First-principles data

crystal	symmetry	case	theory	remark	result	experiment
FrGaO2	I-42d	-	r2SCAN	without LO-TO splitting	highest zone-center phonon frequency 824 cm-1	-
Sc2Se3	Immm	-	PBEsol	-	theoretical smallest direct gap 1.153 eV	Sc2Se3 (Fddd): band gap = 2.13 eV
Y2S2Te	Immm	-	r2SCAN+D3(BJ)	-	volume 30 Å³/atom	-
NbFe2In	Fm-3m	+1% biaxial strain in the (110) plane	MACE-MPA-0 (machine-learned potential)	-	volume 15 Å³/atom	-
YHf2N3	P-3m1	+2% uniaxial strain along [0001], other dimensions held	r2SCAN+D3(BJ)-ATM	-	density of states within about 0.2 eV of the Fermi level 0.248 states/eV per atom; energy relative to the unstrained cell 6.755 meV/atom; uniaxial stress, positive in tension 8.597 GPa	-
Ca4H6BrCl	C2/m	+1.5% biaxial strain in the (010) plane, other dimensions held	r2SCAN	-	lowest optical phonon at the zone centre (negative if imaginary) 91.97 cm⁻¹; mean electronic relative permittivity 4.207; long-wavelength refractive index (mean over directions) 2.051	-
In2Ga2Al3As7	R3m	-	r2SCAN	-	mean electron effective mass 0.07 m_e	-
anatase-type ZrO2	-	+2.4% biaxial strain in the (110) plane	PET-OMat-S (machine-learned potential)	-	mean lattice thermal conductivity at 300 K 11.73 W/(m K); lattice thermal conductivity across the c axis at 300 K 13.86 W/(m K); lattice thermal conductivity along the c axis at 300 K 7.463 W/(m K); mean lattice thermal conductivity at 300 K with a single isotope of each element 11.82 W/(m K)	unstrained ZrO2 (cubic, Fm-3m): thermal conductivity = 2 W/(m K) (ceramic); unstrained ZrO2 (phase not stated): thermal conductivity = 2.1 W/(m K) (ceramic, 298 K), thermal conductivity = 2 W/(m K) (typical value)
PtAu2	I4/mmm	-	r2SCAN	-	resistivity times mean free path, ρλ (in the basal plane) 8.033 10⁻¹⁶ Ω m²; resistivity times mean free path, ρλ (along c) 11.31 10⁻¹⁶ Ω m²	-
W2Mo2S7Se	P3m1	+1.5% biaxial strain in the (0001) plane	PET-OMAD-S+D3(BJ) (machine-learned potential)	-	volume 17 Å³/atom	-
Cd4SbAsI2	I-4	-	HSE06	-	theoretical band gap 1.4 eV	-
La4Fe2Zn2BC	I4/mmm	-	r2SCAN	doubtful	lowest optical phonon at the zone centre (negative if imaginary) -28.10 cm⁻¹	-
LiGaSnS4	I-4	-	PET-OMAD-S (machine-learned potential)	-	shear modulus (Hill average) 14.45 GPa; Young's modulus (Hill average) 36.35 GPa; elastic constant C11 35.99 GPa; elastic constant C12 10.69 GPa; elastic constant C13 25.93 GPa; elastic constant C33 46.58 GPa	-
LiH	R3m	-4.5% biaxial strain in the (0001) plane, other dimensions held	r2SCAN+D4	without LO-TO splitting	highest zone-center phonon frequency 1232 cm-1	unstrained LiH (Fm-3m): highest zone-centre phonon = 590.4 cm⁻¹ (zone-centre TO phonon)
Cs2AgInCl6 double perovskite	-	-	HSE06	-	lowest optical phonon at the zone centre (negative if imaginary) 33.59 cm⁻¹	-
Al5N2P3	Imm2	-	HSE06	-	theoretical band gap 0.7 eV	-